Calculated properties

PW91 predicts that rock-salt TiN [#225] has a DOS within ~0.4 eV of E<sub>F</sub> of 0.398 states/eV per atom.
GGA-PBEsol predicts that TaWMoP<sub>3</sub> [#156] has a DOS within ~0.2 eV of E<sub>F</sub> of 0.447 states/eV per atom, a polycrystalline shear modulus in the Voigt-Reuss-Hill approximation of 138.6 GPa, an isotropic Young's modulus in the Voigt–Reuss–Hill (VRH) scheme of 347.7 GPa, an elastic modulus C<sub>11</sub> of 343.3 GPa, an elastic modulus C<sub>12</sub> of 137.7 GPa and an elastic modulus C<sub>13</sub> of 179.7 GPa.
r²SCAN+D4 predicts that AlB<sub>2</sub>P<sub>2</sub>As [#119] has a minimum optical phonon frequency ω<sub>min</sub> at the Γ point (imaginary modes negative) of 156.7 1/cm.
GGA-PBE gives Hf<sub>2</sub>Ge [#140] ((001) plane strained biaxially by +2.4%, remaining dimensions unchanged) a strain energy E<sub>s</sub> of 21.75 meV/atom and an avg. in-plane stress (+ = tension) of 7.023 GPa.
revPBE gives C [Fd-3m] (+1.6% biaxial strain in the (001) plane, other dimensions held) an electron band mass of 0.40 m_0. In the lab, unstrained C (diamond, Fd-3m) shows an electron mass of 0.386 m_e (single crystal, conductivity, time-resolved cyclotron resonance).
PET-MAD-S 1.6 (machine-learned potential) gives HfTiGe2Si2 [F222] a minimum optical phonon frequency ω<sub>min</sub> at the Γ point (imaginary modes negative) of 102.5 1/cm.
GGA-PBEsol gives AuGa<sub>2</sub> [#225] (uniaxially strained by +1.2% along [001]) a bulk resistivity at room temperature of 9.6 μΩ cm. When unstrained AuGa2 (Fm-3m) is measured, the resistivity is 12.9 μΩ cm (293 K, quoted from Jan and Pearson).
GW (G₀W₀@PBEsol) gives wurtzite BeTe a computed lowest direct bandgap of 3.780 eV. Measurements on BeTe (F-43m) find a smallest direct gap of 4.2 eV.
GGA-PBEsol predicts that BGaP<sub>2</sub> [#115] has a computed lowest direct bandgap of 0.625 eV.
GGA-PBE gives ScAu2 [I4/mmm] a DOS within ~0.2 eV of E<sub>F</sub> of 0.369 states/eV per atom and a mean Fermi speed of 5.651 10⁵ m/s.
GGA-PBEsol gives rock-salt SrO [#225] (P = 9 GPa) a volume per atom of 15.6 Å^3/atom. In the lab, SrO (Fm-3m) at ambient pressure shows a volume of 17.01 Å³/atom (diffraction).
PET-OMat-S (machine-learned potential) gives PdPtSn<sub>2</sub> [#164] (remark: without LO-TO splitting) a top zone-centre optical mode of 195 1/cm.